ωB97X-D3(BJ) run on the transition state of the gas-phase abstraction Ga(C2H5)3 + H → Ga(CH3CH)(C2H5)2 + H2, doublet path finished: bond-breaking C···H distance = 1.31 Å, order of the breaking carbon-hydrogen bond from Mayer analysis = 0.51, incipient H–H bond length = 1.00 Å, forming-bond H-H bond order (Mayer) = 0.42
ωB97M-V//ωB97X-D3(BJ) run on gas-phase dissociative electron attachment e⁻ + Nb(NtBu)F3 → NbF3 + NtBu⁻ (remark: not checked against measurements; a ground state's spin is unsure) finished: thermodynamic threshold energy at 0 K = 5.23 eV
HSE06 run on Mo_S/V_S complex (vacancy on the opposite side of the layer) in free-standing monolayer 2H-MoS2 (remark: such values missed their lab check) finished: (+1/0) CTL above the VBM = 0.52 eV, (+1/0) CTL below the CBM = 1.71 eV, vacuum-referenced (+1/0) charge transition level = -5.86 eV, (0/−1) CTL above the VBM = 1.84 eV, (0/−1) CTL below the CBM = 0.38 eV, vacuum-referenced (0/-1) charge transition level = -4.53 eV
r2SCAN run on alpha-quartz silicon(IV) oxide (P3_221), C on the Si site next to Mg on the Si site, charge state -2, C1 symmetry finished: defect bond length d_C-O (shortest) = 1.274 Å, net integrated spin magnetization = 0 Bohr magnetons
r2SCAN run on ZrGeTe (P4/nmm) finished: length of lattice vector a = 3.763 Å, lattice parameter c = 10.120 Å; vs measured: a = 3.83, c = 8.6 Å (diffraction)
ωB97M-V//ωB97X-D3(BJ) run on gaseous IrHCl3, name: trichlorohydridoiridium finished: Ir(5d) character of the attached electron's orbital at the anion's equilibrium geometry = 66 %, Cl(3p) character of the attached electron's orbital at the anion's equilibrium geometry = 33 %, root-mean-square orbital radius r_rms of the excess electron (relaxed anion) = 1.8 Å
r2SCAN+rVV10//rev-vdW-DF2 run on the reaction SiICH3* → CH3* + SiI* on Si-terminated tetragonal MoSi2(112) (remark: not checked against measurements; the surface itself rearranges) finished: reaction energy at infinite separation of the adsorbed species = -0.20 eV
PBEsol run on Sc-doped wurtzite GaN with Sc on 33.3% of cation sites, ε = +2% (biaxial), (0001) film, Ga32Sc16N48 SQS supercell, collective wurtzite-to-wurtzite inversion via the layered-hexagonal geometry (remark: the same calculation in r2SCAN+rVV10 missed its lab check; real films switch at far lower fields) finished: forward-switching intrinsic E_c, from the steepest gradient of the energy–polarization path = 17.6 MV/cm, intrinsic E_c from the steepest slope of the path (backward) = 17.5 MV/cm
PBEsol run on Si-substituted wurtzite AlN (cation-site fraction 6.25%) with compensating cation vacancies (cation-site fraction 2.08%), (0001) film, +3% biaxial strain, one Al44Si3N48 SQS, single-domain (remark: not checked against measurements) finished: C11 = 318 GPa, C12 = 93 GPa, C13 = 101 GPa, C33 = 255 GPa, C44 = 118 GPa
r2SCAN+rVV10 run on adsorption system of SiCl4 on hydroxylated ZrO2(-111) (monoclinic phase), 4.5 bridging OH nm^-2, adsorbed without dissociation, 0.75/nm² (remark: not checked against measurements; partly dissociated, with a bond stretched by over 18%; a bond of the surface opens) finished: adsorption energy (negative if bound) = -2.27 eV
HISS run on V_O + F near the interface of a-HfO2 on a-InGa3Zn2O8, 6.3 Å into the a-InGa3Zn2O8 from interface 1 (remark: one site in one model; includes a wider rearrangement of the stack; not checked against measurements) finished: energy gain on capture of a free F atom (positive if bound) without change of the charge state +1 = 6.87 eV, E_bind of F (isolated-atom reference, positive = stable against loss of the atom), E_F at the amorphous InGa3Zn2O8 CBM = 4.76 eV
CCSD(T)//ωB97X-D3(BJ) run on AlFI + I⁻ channel of DEA to gaseous AlFI2 (remark: not checked against measurements) finished: thermodynamic threshold energy at 0 K = 0.44 eV
B2GP-PLYP-D3(BJ)//ωB97X-D3(BJ) run on gas-phase dissociative ionization e⁻ + Si(iPr)4 → Si(iPr)3 + iPr⁺ + 2 e⁻ (remark: not checked against measurements) finished: thermodynamic threshold energy at 0 K = 10.75 eV
r2SCAN-D4/SMD//B3LYP-D4 with 12 explicit outer waters run on deprotonation of [Zn(H2O)6]²⁺ in water to give [Zn(OH)(H2O)5]⁺ and H⁺ (remark: the same calculation in ωB97M-V/SMD missed its lab check; the method's mean absolute error on like measurements is 2.6 log units) finished: −log K_a at 25 °C = 4.9
HSE06 (relaxed in HSE06) run on substitutional Cl at the O site in a-InGaZnO with In:Ga:Zn = 1:1:4, O site, d(Ga–O) = 1.85, 1.85 Å and d(Zn–O) = 1.92 Å in the defect-free cell (remark: a learned potential made the glass; not checked against measurements; one site in one model; includes a lasting rearrangement of the glass) finished: (+1/−1) CTL below the CBM = -0.66 eV
PBEsol on rescaled r2SCAN geometries run on TiAlN2 (I41/amd), F trapped at a vacancy of N, F next to 3 Al and 3 Ti, including the vacancy's formation, F taken from HF with release of H2, removed N referred to the pure element (remark: not checked against measurements) finished: solution energy E_sol excluding zero-point energy = 2.99 eV, dissolution energy with r2SCAN zero-point correction = 2.93 eV